{"formula": "TiV", "sg": "Pm-3m", "xc": "PBEsol", "E_f [eV atom⁻¹]": 0.1}
{"formula": "YTiNbMo2O12", "sg": "Cm", "xc": "r2SCAN+rVV10", "E_f [eV atom⁻¹]": -2.8}
{"formula": "Ta4N", "sg": "P-421m", "xc": "r2SCAN", "E_f [eV atom⁻¹]": -0.6}
{"formula": "CaIn2TiO6", "sg": "R3", "xc": "r2SCAN", "average volume per atom [Å^3/atom]": 12}
{"formula": "Pd12NiLi7B4", "sg": "R3", "case": "double counting: fixed, bands: pbesol, kelvin: 600", "xc": "PBEsol+DMFT at 600 K with a fixed double counting, paramagnetic", "mass renormalisation factor within DMFT": 1.30, "DMFT-calculated electronic heat capacity coefficient per f.u. [mJ/(mol K²)]": 29.0, "largest long-time local moment (z component, paramagnetic DMFT) [μB]": 0.50, "largest equal-time local moment ⟨m_z²⟩^(1/2) from dynamical mean-field theory (DMFT) [μB]": 1.00}
{"formula": "RhCoSi", "sg": "Cmcm", "xc": "r2SCAN", "bulk modulus [GPa]": 225}
{"formula": "SnCa2S4", "sg": "Cmmm", "case": "(201) slab", "xc": "r2SCAN+rVV10", "IP [eV]": 5.5}
{"formula": "CuTa5C4", "sg": "P63/mmc", "xc": "r2SCAN", "average volume per atom [Å^3/atom]": 12}
{"formula": "Cu2GeO5", "sg": "P21/m", "xc": "r2SCAN", "E_f [eV atom⁻¹]": -0.9}
{"formula": "TiTbLa2O6", "sg": "Pmc21", "xc": "r2SCAN+U", "E_f [eV atom⁻¹]": -3.7}
{"formula": "SnGaBi2Te6", "sg": "P-1", "xc": "r2SCAN+rVV10", "density [g/cm³]": 6.64, "energy relative to competing phases [meV atom⁻¹]": 45, "atomisation energy per atom [eV atom⁻¹]": 2.91, "electronic DOS g(EF) [per eV per atom]": 0.06}
{"formula": "Nb2Y2O7 pyrochlore", "xc": "r2SCAN", "average volume per atom [Å^3/atom]": 12}
{"formula": "Ti2AuGa", "sg": "I-4m2", "xc": "r2SCAN", "average volume per atom [Å^3/atom]": 16}
{"formula": "BeB2O4", "sg": "Pc", "xc": "G0W0 with the Bethe-Salpeter equation (from r2SCAN)", "lowest direct exciton energy (G0W0+BSE) [eV]": 10.88, "calculated Eb of the optical-gap exciton [eV]": 1.11}
{"formula": "Ag2MnSe3S", "sg": "Pmn21", "xc": "r2SCAN+rVV10", "remark": "the magnetic order is undecided", "largest local moment [μB]": 3.95, "magnetisation μ0M [T]": 0.00, "abs(P(EF)) [%]": 0.00, "energy by which FM order is favored over the best competing order [meV per magnetic atom]": -3}
{"formula": "Fe12MgLi11Se12S12", "sg": "P1", "xc": "r2SCAN+rVV10", "net magnetic moment μ [μB per atom]": 0.0}
{"formula": "CdMgGe2As2P2", "sg": "C2", "xc": "r2SCAN+rVV10", "density [g/cm³]": 4.40, "energy relative to competing phases [meV atom⁻¹]": 14, "atomisation energy per atom [eV atom⁻¹]": 3.31}
{"formula": "Ti2CaTe5", "sg": "P2/c", "xc": "r2SCAN", "E_f [eV atom⁻¹]": -1.0}
{"formula": "Al4NiCo3Mn", "sg": "Cmmm", "case": "(110) slab", "xc": "r2SCAN", "remark": "perhaps lowered by a distortion", "surface energy per unit area [J m⁻²]": 2.1}
{"formula": "Sc2Si", "sg": "P-62m", "xc": "r2SCAN", "density [g/cm³]": 3.21, "energy relative to competing phases [meV atom⁻¹]": 34, "atomisation energy per atom [eV atom⁻¹]": 4.93, "electronic DOS g(EF) [per eV per atom]": 0.50}
{"formula": "Ag3Cs3As2", "sg": "R-3m", "xc": "HSE06 with spin-orbit coupling", "calculated energy gap [eV]": 1.9}
{"formula": "VCu3S3", "sg": "Cmm2", "xc": "r2SCAN+rVV10", "average volume per atom [Å^3/atom]": 18}
{"formula": "Cd3Ti4B6", "sg": "P-6m2", "case": "plane: (0 0 1), along: 1 0 0", "xc": "r2SCAN", "ideal shear strength on the (001) plane along the a axis [GPa]": 3.4, "shear strain at peak stress [%]": 6}
{"formula": "W4Ti3C5", "sg": "R-3m", "xc": "r2SCAN", "density [g/cm³]": 11.60, "energy relative to competing phases [meV atom⁻¹]": 4, "atomisation energy per atom [eV atom⁻¹]": 7.57, "electronic DOS g(EF) [per eV per atom]": 0.28}
{"formula": "SnAlMn4Ge", "sg": "C2/m", "xc": "r2SCAN", "remark": "the magnetic order is undecided", "net magnetic moment μ [μB per atom]": 0.0}
{"formula": "Al3BiO6", "sg": "R-3", "xc": "r2SCAN+rVV10", "average volume per atom [Å^3/atom]": 11}
{"formula": "GeSe", "sg": "P213", "case": "(100) slab", "xc": "r2SCAN", "IP [eV]": 5.2, "experiment": "GeSe (orthorhombic layered, Pnma): ionisation energy = 5.12 eV ((100) face, UPS)"}
{"formula": "Pt4Co3Fe9", "sg": "Pm-3m", "xc": "r2SCAN", "largest local moment [μB]": 3.20, "magnetisation μ0M [T]": 2.01, "abs(P(EF)) [%]": 70, "energy by which FM order is favored over the best competing order [meV per magnetic atom]": 140}
{"formula": "BiCa2O4", "sg": "Pbam", "xc": "the RPA on the bulk modulus (on r2SCAN's orbitals)", "B_RPA [GPa]": 108}
{"formula": "BiRuO5", "sg": "P-1", "xc": "r2SCAN+rVV10", "net magnetic moment μ [μB per atom]": 0.0}
{"formula": "CaLaThB3N6", "sg": "P-1", "xc": "r2SCAN+rVV10", "G [GPa]": 64, "Young's modulus [GPa]": 167}
{"formula": "ZrInSbO6", "sg": "P21", "xc": "r2SCAN+rVV10", "average volume per atom [Å^3/atom]": 12}